First-principles data

With r2SCAN+rVV10, we obtain for Rb3LiAg2Si3Te9 (space group P213) a modulus of rigidity (G) of 3 GPa and an elastic modulus of 9 GPa.

Calculations on Hf3B2C2 (space group R-3m) with r²SCAN yield a modulus of rigidity (G) of 211 GPa and an elastic modulus of 492 GPa.

With r²SCAN, we obtain for CoCu3 (space group P-6m2) a modulus of rigidity (G) of 60 GPa and an elastic modulus of 162 GPa.

Calculations on La2Zn5Si3 (space group P4mm) with PBEsol yield a modulus of rigidity (G) of 54 GPa and an elastic modulus of 136 GPa.

Calculations on Mn10FeGe9N20 (space group I-4) with r²SCAN yield a modulus of rigidity (G) of 66 GPa and an elastic modulus of 174 GPa.

When CuAl2 (I4/mcm) is measured, the shear modulus is 41.4 GPa (4.2 K, ultrasonic pulse-echo) and the Young's modulus is 110 GPa. With PBEsol, we obtain for fluorite-type copper dialuminide a modulus of rigidity (G) of 58 GPa and an elastic modulus of 148 GPa.

Measurements on HfNiSn (F-43m) find a shear modulus of 65.9 GPa (half-Heusler, isotropic polycrystal, printed as c44, RUS) and a Young's modulus of 161.1 GPa (half-Heusler, polycrystal, RUS). With r²SCAN, we obtain for half-Heusler hafnium nickel tin (space group F-43m) a modulus of rigidity (G) of 86 GPa and an elastic modulus of 215 GPa.

With r2SCAN+rVV10, we obtain for HfTa2Sb (space group Cmcm) a modulus of rigidity (G) of 54 GPa and an elastic modulus of 146 GPa.

With r2SCAN+U, we obtain for MoO(OH) (space group I4/m) a modulus of rigidity (G) of 19 GPa and an elastic modulus of 51 GPa.

With r²SCAN, we obtain for Cu3Ta2O8 (space group P-1) a modulus of rigidity (G) of 57 GPa and an elastic modulus of 149 GPa.

Calculations on AlTi3Nb2N3 (space group P4/mmm) with r²SCAN yield a modulus of rigidity (G) of 119 GPa and an elastic modulus of 299 GPa.

Calculations on Nd6YGa (space group P4/mmm) with r²SCAN yield a modulus of rigidity (G) of 22 GPa and an elastic modulus of 56 GPa.

With r²SCAN, we obtain for NaAg7Ta8O24 (space group Pm) a modulus of rigidity (G) of 68 GPa and an elastic modulus of 181 GPa.

With r²SCAN, we obtain for Sr3LaTi4N8 (space group Cmm2) a modulus of rigidity (G) of 50 GPa and an elastic modulus of 133 GPa.

Calculations on TiBeB (space group P63/mmc) with r²SCAN yield a modulus of rigidity (G) of 144 GPa and an elastic modulus of 343 GPa.

With r²SCAN, we obtain for B2S3 (space group Imm2) a modulus of rigidity (G) of 69 GPa and an elastic modulus of 163 GPa.

With r2SCAN+rVV10, we obtain for MgAl38SiSb40 (space group P-42m) a modulus of rigidity (G) of 27 GPa and an elastic modulus of 70 GPa.

With r2SCAN+rVV10, we obtain for Cs3LiZnGaSb3 (space group P-6) a modulus of rigidity (G) of 16 GPa and an elastic modulus of 39 GPa.

In the lab, SiO2 (amorphous, fused quartz) shows a Young's modulus of 73 GPa. In the lab, SiO2 (amorphous, vitreous) shows a shear modulus of 31 GPa (298 K). Calculations on SiO2 (silica) (space group R-3c) with r²SCAN yield a modulus of rigidity (G) of 66 GPa and an elastic modulus of 171 GPa.

Calculations on Ti12Ir3Si (space group Fm-3) with PBEsol yield a modulus of rigidity (G) of 40 GPa and an elastic modulus of 112 GPa.

With r²SCAN, we obtain for MgGaAlO4 (space group Imma) a modulus of rigidity (G) of 115 GPa and an elastic modulus of 291 GPa.

With r2SCAN+rVV10, we obtain for Ga2Te3 (gallium(III) telluride) (space group I-42d) a modulus of rigidity (G) of 21 GPa and an elastic modulus of 53 GPa.

With r²SCAN, we obtain for Mo5B6 (space group Cmmm) a modulus of rigidity (G) of 204 GPa and an elastic modulus of 505 GPa.

With r2SCAN+U, we obtain for MnSnSiO6 (space group P312) a modulus of rigidity (G) of 142 GPa and an elastic modulus of 357 GPa.

With r2SCAN+rVV10, we obtain for Th(TeO3)2 (thorium tellurite) (space group P21/c) a modulus of rigidity (G) of 29 GPa and an elastic modulus of 73 GPa.

With r²SCAN, we obtain for BeSiN2 (beryllium silicon nitride) (space group R3m) a modulus of rigidity (G) of 176 GPa and an elastic modulus of 418 GPa.

Calculations on Sn4AsP3 (space group R-3) with r2SCAN+rVV10 yield a modulus of rigidity (G) of 14 GPa and an elastic modulus of 34 GPa.

Calculations on CuMnCrO4 (space group P4122) with r2SCAN+U yield a modulus of rigidity (G) of 68 GPa and an elastic modulus of 182 GPa.

With r²SCAN, we obtain for La3Ga5O12 (lanthanum gallium garnet) (space group Ia-3d) a modulus of rigidity (G) of 76 GPa and an elastic modulus of 197 GPa.

Calculations on Mg12Se2S21 (space group P3) with PBEsol yield a modulus of rigidity (G) of 35 GPa and an elastic modulus of 88 GPa.

Calculations on SmAcBe2O5 (space group Cc) with r²SCAN yield a modulus of rigidity (G) of 79 GPa and an elastic modulus of 199 GPa.

With PBEsol, we obtain for NiZnAl4 (space group R-3m) a modulus of rigidity (G) of 49 GPa and an elastic modulus of 126 GPa.